{"formula": "wurtzite-derived Zn3MoN4", "xc": "HSE06 with spin-orbit coupling where it matters, over all directions", "electron effective mass [m_e]": 2.04}
{"formula": "La4Au2O9", "sg": "Pbcn", "xc": "r2SCAN", "electronic permittivity": 4.83, "lowest optical vibration at Γ [cm⁻¹]": 51, "highest vibration at Γ, with the longitudinal shift [cm⁻¹]": 642, "mean frequency of the polar vibrations [cm⁻¹]": 153}
{"formula": "Dy2Ru3Ga9", "sg": "Cmcm", "xc": "r²SCAN, for the best-conducting or the mean polarisation", "remark": "above a zero of ε1 at 1.65 eV that is too damped to count", "energy of the lowest plasmon for the best-conducting or the mean polarisation [eV]": 16.35}
{"formula": "MgAl10O16", "sg": "R3m", "xc": "Boltzmann equation in r²SCAN", "share of the lattice thermal conductivity that is tunnelling between modes at 300 K by the Boltzmann equation in r2SCAN [%]": 6.02, "ratio of the best direction's lattice thermal conductivity to the worst's at 300 K by the Boltzmann equation in r2SCAN": 1.03, "lattice thermal conductivity in its worst direction at 300 K by the Boltzmann equation in r2SCAN [W/(m K)]": 25.18, "mean width of the phonons, as a share of their frequency, at 300 K by the Boltzmann equation in r2SCAN [%]": 0.81, "mean lattice thermal conductivity in r2SCAN at 300 K [W/(m K)]": 25.8}
{"formula": "chalcopyrite zinc germanium phosphide", "case": "gap: own, wavelength: 193, period: 100, width: 30, height: 150", "xc": "r²SCAN+rVV10, with independent particles", "film's refractive index n at 193 nm": 1.63, "film's extinction coefficient k at 193 nm": 2.73}
{"formula": "Ta4SiC2", "sg": "Cmcm", "xc": "r²SCAN, from the optical spectrum", "plasma energy of the free electrons [eV]": 3.04}
{"formula": "AgCd2AlTe4", "sg": "I-42m", "xc": "r²SCAN+rVV10", "lattice thermal conductivity in its best direction at 300 K by the Boltzmann equation in r2SCAN [W/(m K)]": 2.16}
{"formula": "CuHgInTe3(100) slab", "sg": "Cm", "xc": "r²SCAN+rVV10", "surface energy [J/m2]": 0.44}
{"formula": "Nd2Cu2Cd", "sg": "Cmmm", "xc": "PBEsol", "volume [Å³/atom]": 22.0}
{"formula": "Sc2InN", "sg": "P63/mmc", "xc": "r2SCAN", "resistivity at 300 K of a square wire 8 nm wide in r2SCAN, with any correction for spin-orbit coupling [μΩ cm]": 24.7, "Drude lifetime of the electrons at 300 K in r2SCAN, with any correction for spin-orbit coupling [fs]": 12.1, "phonon-limited resistivity at 77 K by Ziman's formula in r2SCAN, with any correction for spin-orbit coupling [μΩ cm]": 2.79, "plasma energy in r2SCAN, with any correction for spin-orbit coupling [eV]": 4.33, "rise of the phonon-limited resistivity with temperature at 300 K [% per K]": 0.396, "ratio of the highest to the lowest resistivity by direction in r2SCAN, with any correction for spin-orbit coupling": 4.98}
{"formula": "alpha-quartz-type iron phosphate", "sg": "P3121", "xc": "r²SCAN+U", "density [g/cm³]": 3.02, "energy above competing phases [meV/atom]": 16, "experiment": "density = 3.02 g/cm³ (α, trigonal)"}
{"formula": "magnesium zirconate (MgZrO3)", "sg": "R3c", "xc": "a fit to the RPA's screening (on r²SCAN's bands)", "inverse range of the screening [Å⁻¹]": 1.43}
{"formula": "double perovskite LiLa2RuO6", "xc": "HSE06, on the structure from r²SCAN", "electronic permittivity": 5.05}
{"formula": "Cs2SiAs2", "sg": "Ibam", "xc": "Boltzmann equation in r²SCAN", "share of the lattice thermal conductivity that is tunnelling between modes at 300 K by the Boltzmann equation in r2SCAN [%]": 6.12, "ratio of the best direction's lattice thermal conductivity to the worst's at 300 K by the Boltzmann equation in r2SCAN": 5.48, "lattice thermal conductivity in its worst direction at 300 K by the Boltzmann equation in r2SCAN [W/(m K)]": 0.40, "mean width of the phonons, as a share of their frequency, at 300 K by the Boltzmann equation in r2SCAN [%]": 3.02, "mean lattice thermal conductivity in r2SCAN at 300 K [W/(m K)]": 1}
{"formula": "NiCu2Zn(100) slab", "sg": "P4/mmm", "case": "NSP calculation", "xc": "r2SCAN", "surface energy [J/m2]": 1.92}
{"formula": "Ag2MgGeO4", "sg": "Pmn21", "xc": "r2SCAN", "density [g/cm³]": 5.71, "energy above competing phases [meV/atom]": 53, "cohesive energy [eV/atom]": 4.31}
{"formula": "NiVO4", "sg": "Cmcm", "xc": "r²SCAN+U", "volume [Å³/atom]": 11.2}
{"formula": "Cr2SiO4", "sg": "Fddd", "case": "(111) surface", "xc": "r2SCAN", "surface energy [J/m2]": 0.84}
{"formula": "Hf3ZrN", "sg": "C2/m", "xc": "r2SCAN", "density [g/cm³]": 11.34, "energy above competing phases [meV/atom]": 6, "cohesive energy [eV/atom]": 6.75, "states at Fermi level [per eV per atom]": 0.44}
{"formula": "half-Heusler ThNiSn", "xc": "r²SCAN+rVV10", "volume [Å³/atom]": 23.3, "experiment": "volume = 23.31 Å³/atom (diffraction)"}
{"formula": "Mg2InSbN4", "sg": "Pmn21", "xc": "r2SCAN", "lattice thermal conductivity along a at 300 K by the Boltzmann equation in r2SCAN [W/(m K)]": 61.15, "lattice thermal conductivity along b at 300 K by the Boltzmann equation in r2SCAN [W/(m K)]": 37.26, "lattice thermal conductivity along c at 300 K by the Boltzmann equation in r2SCAN [W/(m K)]": 48.06, "free path beyond which half of the heat is carried at 300 K by the Boltzmann equation in r2SCAN [nm]": 291.0, "mean lattice thermal conductivity with one isotope of each element at 300 K by the Boltzmann equation in r2SCAN [W/(m K)]": 50.13, "share of the heat-carrying phonons' scattering that is by four-phonon collisions at 300 K by the Boltzmann equation in r2SCAN [%]": 3.4}
{"formula": "Ti2WB2", "sg": "P4/mbm", "case": "(211) surface", "xc": "r2SCAN", "work function [eV]": 4.07}
{"formula": "La2FeCrO6", "sg": "P21/c", "xc": "r²SCAN+U, with HSE06's ε∞", "highest vibration at Γ, with the longitudinal shift [cm⁻¹]": 694}
{"formula": "Cs3BiO3", "sg": "P213", "xc": "r²SCAN+rVV10", "volume [Å³/atom]": 27.1}
{"formula": "RbPrO2", "sg": "R-3m", "xc": "an optimally tuned hybrid (PBE-based)", "remark": "4f levels left out", "calculated excess of the least direct gap over the band gap, by the optimally tuned hybrid [eV]": 0.03, "tuned share of exact exchange at short range [%]": 23.7, "spread of the Wannier function that it's tuned on [Å²]": 1.52}
{"formula": "Pt2Ge", "sg": "I4/mmm", "xc": "linear response in r²SCAN", "electron-phonon coupling λ": 0.27}
{"formula": "Ca3Bi2O", "sg": "Cmcm", "xc": "r2SCAN", "formation energy [eV/atom]": -1.68}
{"formula": "Na3Cd2Cl7", "sg": "Cmc21", "xc": "perturbation theory (r²SCAN)", "electronic permittivity, as AMSET was given it": 2.9}
{"formula": "Li2Pd2Si", "sg": "Fddd", "xc": "r²SCAN+rVV10", "volume [Å³/atom]": 13.2}
{"formula": "Cu2TeSe3", "sg": "Cc", "xc": "AMSET without the carriers' screening of phonons (r²SCAN's bands fitted to HSE06's, with spin-orbit coupling)", "mobility of holes at 600 K by AMSET [cm²/(V s)]": 23, "peak power factor with holes at 600 K by AMSET [μW/(cm K²)]": 23.7, "Seebeck coefficient with 10¹⁹ holes per cm³ at 600 K by AMSET [μV/K]": 458, "peak figure of merit with holes at 600 K for an assumed lattice": 0.92, "mobility of holes at 600 K by AMSET along the second-best axis [cm²/(V s)]": 26, "rate at which polar phonons scatter holes in the pure crystal at 600 K [per ps]": 61.7}
{"formula": "Nb9Mo7", "sg": "Pm-3m", "xc": "r2SCAN", "bulk modulus [GPa]": 218}
{"formula": "Nd2Er3Te6", "sg": "C2/m", "xc": "r2SCAN", "coherence length without defects in r2SCAN [nm]": 2984, "London penetration depth without defects in r2SCAN [nm]": 62, "product of λ and the phonons' mean square energy in r2SCAN [meV²]": 50, "logarithmic mean energy of the phonons that couple in r2SCAN [meV]": 9.5}